DFT results

compound & symmetry & system & method & remark & result & lab value \\
\hline
TaO2F & P42/mmc & - & GGA-PBE & - & unit cell dimension a 3.979 Å; unit-cell parameter c 7.768 Å; density 6.263 g cm⁻³; average nearest-neighbor distance 1.966 Å; shortest Ta–neighbor distance in the first coordination shell 1.942 Å; d_max from Ta to its first coordination shell 1.990 Å & - \\
Co2C & Pnnm & - & GGA-PBE & - & unit cell dimension a 4.359 Å; lattice constant b 4.362 Å; unit-cell parameter c 2.873 Å; density 7.896 g cm⁻³; average nearest-neighbor distance 1.898 Å; shortest C–neighbor distance in the first coordination shell 1.898 Å & a = 4.447, b = 4.371, c = 2.897 Å (X-ray powder diffraction, on the paper's own axes), density 7.76 g/cm³ \\
NiI3O9 & P3 & - & PBE+U & - & unit cell dimension a 9.228 Å; unit-cell parameter c 5.320 Å & - \\
BAlAsSb & Pmm2 & +1% uniaxial strain along [010] & GGA-PBEsol & - & unit cell dimension a 3.774 Å; lattice constant b 3.875 Å; unit-cell parameter c 5.639 Å; density 4.721 g cm⁻³; average nearest-neighbor distance 2.287 Å; shortest As–neighbor distance in the first coordination shell 2.201 Å & - \\
TaBiSr2O6 & P4/mmm, No. 123 & - & GGA-PBE & - & unit cell dimension a 4.277 Å; unit-cell parameter c 8.566 Å; density 7.007 g cm⁻³; average nearest-neighbor distance 2.247 Å & - \\
NiMnCs2I6 & P-3m1, No. 164 & - & GGA-PBE & - & unit cell dimension a 8.281 Å; unit-cell parameter c 6.880 Å; density 4.637 g cm⁻³; average nearest-neighbor distance 3.072 Å; shortest Mn–neighbor distance in the first coordination shell 2.881 Å; d_max from Mn to its first coordination shell 2.881 Å & - \\
Sn4Ge3C & P-43m, No. 215 & P = 4.5 GPa & GGA-PBE & - & unit cell dimension a 5.799 Å; density 6.002 g cm⁻³; average nearest-neighbor distance 2.395 Å; shortest Ge–neighbor distance in the first coordination shell 2.601 Å; d_max from Ge to its first coordination shell 2.601 Å; relative change in volume ΔV/V0 -6.677 % & - \\
Pt5Ba & P6/mmm, No. 191 & (0001) plane strained biaxially by +1.5% & r²SCAN & - & unit cell dimension a 5.667 Å; unit-cell parameter c 4.261 Å; density 15.59 g cm⁻³; average nearest-neighbor distance 2.784 Å; shortest Pt–neighbor distance in the first coordination shell 2.686 Å; d_max from Pt to its first coordination shell 2.834 Å & unstrained Pt5Ba (CaCu5 type, P6/mmm): a = 5.505, c = 4.342 Å (quenched high-temperature phase), density 16.21 g/cm³ (X-ray density, X-ray powder diffraction) \\
Zr4HfCN4 & R3m, No. 160 & (0001) plane strained biaxially by -1.5% & GGA-PBE & - & unit cell dimension a 3.213 Å; unit-cell parameter c 40.34 Å; density 8.447 g cm⁻³; average nearest-neighbor distance 2.271 Å; shortest Hf–neighbor distance in the first coordination shell 2.245 Å; d_max from Hf to its first coordination shell 2.249 Å & - \\
sylvanite (AgAuTe4) & - & - & r²SCAN & - & unit cell dimension a 9.010 Å; lattice constant b 4.618 Å; unit-cell parameter c 10.24 Å; density 7.661 g cm⁻³; average nearest-neighbor distance 2.711 Å; cell angle beta (conventional cell) 124.0 ° & b = 4.478 Å (X-ray structure refinement, on the paper's own axes), density 8 g/cm³ (sylvanite) \\
NiPdGe2 & P2_1/m, No. 11 & - & GGA-PBE & - & unit cell dimension a 5.606 Å; lattice constant b 3.557 Å; unit-cell parameter c 6.099 Å; density 8.475 g cm⁻³; average nearest-neighbor distance 2.420 Å; cell angle beta (conventional cell) 90.28 ° & - \\
Nb2TaCN2 & Imm2, No. 44 & (001) plane strained biaxially by +1.5% & r²SCAN & - & unit cell dimension a 3.165 Å; lattice constant b 4.454 Å; unit-cell parameter c 9.499 Å; density 10.09 g cm⁻³; average nearest-neighbor distance 2.186 Å; shortest C–neighbor distance in the first coordination shell 2.132 Å & - \\
InGaAl2N4 & P3m1 & - & GGA-PBE & - & unit cell dimension a 3.251 Å; unit-cell parameter c 10.66 Å; density 5.010 g cm⁻³; average nearest-neighbor distance 1.942 Å; shortest Ga–neighbor distance in the first coordination shell 1.973 Å; d_max from Ga to its first coordination shell 1.988 Å & - \\
Al10TiW & P312, No. 149 & - & GGA-PBEsol & - & unit cell dimension a 4.903 Å; unit-cell parameter c 8.958 Å; density 4.466 g cm⁻³; average nearest-neighbor distance 2.759 Å; shortest Al–neighbor distance in the first coordination shell 2.745 Å; d_max from Al to its first coordination shell 2.861 Å & - \\
SnZrHfS6 & P3m1, No. 156 & (0001) plane strained biaxially by -1% & PBE+D3(BJ) & - & unit cell dimension a 3.597 Å; unit-cell parameter c 17.34 Å; density 4.965 g cm⁻³; average nearest-neighbor distance 2.549 Å; shortest Zr–neighbor distance in the first coordination shell 2.547 Å; d_max from Zr to its first coordination shell 2.548 Å & - \\
TaZr2TiSi4 & Pmmm, No. 47 & - & GGA-PBEsol & - & unit cell dimension a 3.716 Å; lattice constant b 4.562 Å; unit-cell parameter c 7.598 Å; density 6.749 g cm⁻³; average nearest-neighbor distance 2.624 Å & - \\
W3VGe4Si4 & Imm2, No. 44 & P = 2.5 GPa & GGA-PBE & - & unit cell dimension a 4.603 Å; lattice constant b 9.207 Å; unit-cell parameter c 8.046 Å; density 9.792 g cm⁻³; average nearest-neighbor distance 2.620 Å; shortest W–neighbor distance in the first coordination shell 2.629 Å & - \\
AlFeO2Cl2 & - & 2D sheet & GGA-PBEsol & not the ground state & unit cell dimension a 3.180 Å; lattice constant b 3.694 Å; average nearest-neighbor distance 2.042 Å; z_max − z_min of the atomic positions 5.109 Å & - \\
Zr2TiS6 & - & 2D sheet, uniaxial ΔL/L0 = -1.2% along the in-plane direction orthogonal to a shortest lattice vector & GGA-PBEsol & - & unit cell dimension a 3.563 Å; lattice constant b 18.21 Å; average nearest-neighbor distance 2.466 Å; z_max − z_min of the atomic positions 2.986 Å; shortest S–neighbor distance in the first coordination shell 2.405 Å; d_max from S to its first coordination shell 2.560 Å & - \\
Ga2Cu9Au & P3m1, No. 156 & (0001) plane strained biaxially by +0.8% & GGA-PBE & - & unit cell dimension a 2.751 Å; unit-cell parameter c 24.94 Å; density 9.230 g cm⁻³; average nearest-neighbor distance 2.588 Å; shortest Au–neighbor distance in the first coordination shell 2.751 Å; d_max from Au to its first coordination shell 2.787 Å & - \\
TiZr2HfO8 & C222, No. 21 & (001) plane strained biaxially by +2% & r²SCAN & - & unit cell dimension a 5.686 Å; lattice constant b 10.62 Å; unit-cell parameter c 5.446 Å; density 5.422 g cm⁻³; average nearest-neighbor distance 2.019 Å; shortest Ti–neighbor distance in the first coordination shell 1.969 Å & - \\
NaBa2Ni3O6 & Fmmm & - & PBE+U & - & unit cell dimension a 8.338 Å; lattice constant b 11.29 Å; unit-cell parameter c 14.54 Å & a = 8.31, b = 11.22, c = 14.397 Å (diffraction, on the paper's own axes) \\
Rh2Ir & P-3m1, No. 164 & (0001) plane strained biaxially by -0.8% & GGA-PBE & - & unit cell dimension a 2.697 Å; unit-cell parameter c 6.700 Å; density 15.66 g cm⁻³; average nearest-neighbor distance 2.697 Å; shortest Ir–neighbor distance in the first coordination shell 2.697 Å; d_max from Ir to its first coordination shell 2.716 Å & - \\
La2Zn17 & R-3m & - & GGA-PBE & - & unit cell dimension a 9.139 Å; unit-cell parameter c 13.34 Å; density 7.170 g cm⁻³; average nearest-neighbor distance 2.672 Å & a = 9.132, c = 13.334 Å (diffraction) \\
RuTaBa2O6 & P4/mmm, No. 123 & - & r²SCAN & - & unit cell dimension a 4.070 Å; unit-cell parameter c 8.112 Å; density 8.066 g cm⁻³; average nearest-neighbor distance 2.156 Å & - \\
GaAlWO6 & P-421m & -1% biaxial strain in the (001) plane & GGA-PBE & - & unit cell dimension a 4.542 Å; unit-cell parameter c 8.908 Å; density 6.806 g cm⁻³; average nearest-neighbor distance 1.917 Å; shortest Ga–neighbor distance in the first coordination shell 1.957 Å; d_max from Ga to its first coordination shell 2.033 Å & - \\
ZnCdMg2O4 & P4/mmm, No. 123 & - & GGA-PBE & - & unit cell dimension a 4.455 Å; unit-cell parameter c 4.455 Å; density 5.453 g cm⁻³; average nearest-neighbor distance 2.228 Å; shortest Zn–neighbor distance in the first coordination shell 2.228 Å; d_max from Zn to its first coordination shell 2.228 Å & - \\
In3P2As & Cc, No. 9 & +1% axial strain in the [001] direction & GGA-PBEsol & - & unit cell dimension a 7.284 Å; lattice constant b 12.56 Å; unit-cell parameter c 7.348 Å; density 5.056 g cm⁻³; average nearest-neighbor distance 2.560 Å; shortest In–neighbor distance in the first coordination shell 2.543 Å & - \\
NiCo5Nb2Ti2 & P4/mmm, No. 123 & -1.5% axial strain in the [110] direction & GGA-PBE & - & unit cell dimension a 3.029 Å; unit-cell parameter c 14.35 Å; density 8.005 g cm⁻³; average nearest-neighbor distance 2.532 Å; shortest Nb–neighbor distance in the first coordination shell 2.531 Å; d_max from Nb to its first coordination shell 2.703 Å & - \\
Zn3SnO4 & P3m1, No. 156 & - & GGA-PBEsol & - & unit cell dimension a 3.276 Å; unit-cell parameter c 11.38 Å; density 5.951 g cm⁻³; average nearest-neighbor distance 2.008 Å & - \\
In3GaTe2Se2 & C2 & - & r²SCAN & - & unit cell dimension a 10.84 Å; lattice constant b 8.559 Å; unit-cell parameter c 6.731 Å; density 5.607 g cm⁻³; average nearest-neighbor distance 2.712 Å; cell angle beta (conventional cell) 128.3 ° & - \\
SnPbGeTe4 & - & 2D sheet & GGA-PBEsol & - & unit cell dimension a 4.189 Å; average nearest-neighbor distance 2.938 Å; z_max − z_min of the atomic positions 11.07 Å; shortest Ge–neighbor distance in the first coordination shell 2.852 Å; d_max from Ge to its first coordination shell 3.031 Å & - \\